First-principles data

ferroelectric LiTaO₃ was studied in PW91, where its formation energy equals -2.90 eV per atom. Experimentally, LiTaO3 (R3c) has a formation enthalpy of -1416 kJ/mol (rhombohedral, powder, 298 K, oxide melt solution calorimetry with thermochemical cycle). Within r2SCAN, Ba2 O9 Sr1 Ti3 in Cmmm (remark: doubtful: it includes the strain energy of another functional's geometry) is found to have a formation energy of -3.42 eV per atom. Al2 Hf1 Ni2 Zr1 in P6̄2m was studied in PBEsol, where its formation energy equals -0.66 eV per atom. Ba2Ag2PAs in P-6m2 was studied in SevenNet-0 (machine-learned potential), where its formation energy equals -0.80 eV per atom. Mo1 Si8 V1 W2 in P2/m was studied in PET-MAD-S 1.6 (machine-learned potential), where its formation energy equals -0.38 eV per atom. Cd1 Pb4 Sn1 Te6 in P3̄m1 was studied in PBEsol (remark: doubtful: it includes the strain energy of another functional's geometry), where its formation energy equals -0.32 eV per atom. Within PBE+rVV10L, Sr2NbGaO6 in Fm-3m (remark: doubtful: it includes the strain energy of another functional's geometry) is found to have a formation energy of -2.72 eV per atom. In1 N2 Sc1 in P3m1 was studied in WC, where its formation energy equals -0.86 eV per atom. Au1 Cl4 In1 in R3̄m was studied in PBE+D3(BJ), where its formation energy equals -0.52 eV per atom. Within PBE, Pb2ZrTiO6 in P4mm (remark: doubtful: it includes the strain energy of another functional's geometry) is found to have a formation energy of -2.35 eV per atom. C2 N2 Ta3 V1 in P3m1 was studied in PET-OMAD-S (machine-learned potential), where its formation energy equals -0.82 eV per atom. Within PET-OMAD-S+D3(BJ) (machine-learned potential), Rb2SnGeI6 in P4/mmm is found to have a formation energy of -1.13 eV per atom.